Computed values

Q: What does rev-vdW-DF2 give for hexagonal Ge2Bi2Te5?
A: The volume is 31.2 Å³ per atom.

Q: What does GGA-PBEsol give for rhombohedral ZnCdSe2 (R3m)?
A: The volume is 25.2 Å³ per atom.

Q: What does PBEsol+D3 give for tetragonal AlBN2 (P-4m2) (-1% (100) biaxial strain)?
A: The volume is 7.9 Å³ per atom.

Q: What does MACE-MPA-0 (machine-learned potential) give for trigonal MgCd3O4 (P3m1)?
A: The volume is 15.8 Å³ per atom.

Q: What does Tersoff (force field) give for trigonal Ge2Si (P3m1) (uniaxial [11-20] strain of +2%)?
A: The volume is 22.0 Å³ per atom.

Task: estimate the PET-MAD-S 1.6 (machine-learned potential) result for wurtzite aluminum nitride (+1.2% (0001) biaxial strain).
Answer: volume 10.6 Å³ per atom
In the lab, unstrained AlN (P63mc) shows a volume of 10.43 Å³/atom (diffraction).

Task: estimate the revPBE+D3(BJ) result for hcp Ag (P63/mmc).
Answer: volume 16.7 Å³ per atom
In the lab, Ag (P63/mmc) shows a volume of 17.81 Å³/atom (diffraction).

Task: estimate the PBE+D3(BJ) result for trigonal In4Se3S (P3m1) (+1.2% (0001) biaxial strain).
Answer: volume 28.9 Å³ per atom

Q: What does r²SCAN give for rock-salt tin telluride (Fm-3m)?
A: The volume is 32.1 Å³ per atom.
As measured, SnTe (Fm-3m) has a volume of 31.11 Å³/atom (diffraction).

Task: estimate the GGA-PBE result for orthorhombic CeNi4Al (Cmmm).
Answer: volume 14.4 Å³ per atom

Task: estimate the EAM (force field) result for orthorhombic TaW6 (Fmmm) (+1% (010) biaxial strain).
Answer: volume 16.3 Å³ per atom

Q: What does LDA give for rhombohedral antimony telluride (Sb2Te3) (R-3m)?
A: The volume is 31.0 Å³ per atom.
As measured, Sb2Te3 (R-3m) has a volume of 31.24 Å³/atom (diffraction).

Task: estimate the rSCAN result for θ-tantalum nitride.
Answer: volume 10.8 Å³ per atom
Measurements on TaN (P-6m2) find a volume of 10.78 Å³/atom (diffraction).

Q: What does PET-MAD-S 1.6 (machine-learned potential) give for monoclinic PbSi5N8 (Pm)?
A: The volume is 11.4 Å³ per atom.

Task: estimate the rev-vdW-DF2 result for trigonal Sn2Ge3Si3 (P3m1) (at 2 GPa).
Answer: volume 24.3 Å³ per atom

Q: What does revPBE+D3 give for argutite (germanium dioxide)?
A: The volume is 9.9 Å³ per atom.
In experiments on GeO2 (P42/mnm), the volume is 9.26 Å³/atom (diffraction).

Task: estimate the PET-OMat-S (machine-learned potential) result for pyrite-type ruthenium dioxide (at 3 GPa).
Answer: volume 9.6 Å³ per atom
In experiments on RuO2 (P42/mnm) at ambient pressure, the volume is 10.45 Å³/atom (diffraction).

Task: estimate the GGA-PBEsol result for FeCo4 (I4/mmm) (+1% uniaxial strain along [100]).
Answer: volume 10.6 Å³ per atom

Q: What does r²SCAN give for L21 Ni2ZnGe?
A: The volume is 11.8 Å³ per atom.

Q: What does rev-vdW-DF2 give for hexagonal WHfS4 (P-6m2) (-1.6% (0001) biaxial strain)?
A: The volume is 19.2 Å³ per atom.

Task: estimate the GGA-PBEsol result for rhombohedral bismuth cobaltite (BiCoO3) (R3c) (-1% (0001) biaxial strain).
Answer: volume 10.8 Å³ per atom

Task: estimate the r2SCAN+D3(BJ) result for Sn3PtS6Se2 (Cm) (at 2 GPa).
Answer: volume 21.4 Å³ per atom

Task: estimate the GGA-PBE result for YTe (P-6m2) (+0.75% biaxial strain in the (0001) plane).
Answer: volume 29.7 Å³ per atom
In the lab, unstrained YTe (Fm-3m) shows a volume of 28.57 Å³/atom (diffraction).

Task: estimate the GGA-PBE result for orthorhombic Fe2GaB2 (Cmmm).
Answer: volume 9.4 Å³ per atom

Q: What does SevenNet-0+D3(BJ) (machine-learned potential) give for orthorhombic zirconium silicate (ZrSiO4) (F222)?
A: The volume is 19.1 Å³ per atom.
In experiments on ZrSiO4 (I41/amd), the volume is 10.86 Å³/atom (diffraction).

Task: estimate the LDA result for RhCo (R-3m) (remark: doubtful).
Answer: volume 11.8 Å³ per atom

Q: What does GGA-PBEsol give for TiTaAlC (P-6m2)?
A: The volume is 13.8 Å³ per atom.

Task: estimate the rev-vdW-DF2 result for trigonal AlBNP (P3m1).
Answer: volume 13.1 Å³ per atom

Q: What does PW91 give for tetragonal Cu2TlSe2 (I4/mmm)?
A: The volume is 21.7 Å³ per atom.

Task: estimate the PBEsol+D3(BJ) result for trigonal Se (P3221) (remark: doubtful: it relaxed to a cell whose proportions differ from the given one's by over 8%).
Answer: volume 22.2 Å³ per atom
Measurements on it find a volume of 27.10 Å³/atom (diffraction).

Task: estimate the PET-OMat-S (machine-learned potential) result for half-Heusler MgPtSb (F-43m).
Answer: volume 21.4 Å³ per atom

Q: What does MACE-MPA-0 (machine-learned potential) give for trigonal indium oxide (In2O3) (P-3m1)?
A: The volume is 13.0 Å³ per atom.
Experiment gives In2O3 (R-3c) a volume of 12.61 Å³/atom (diffraction).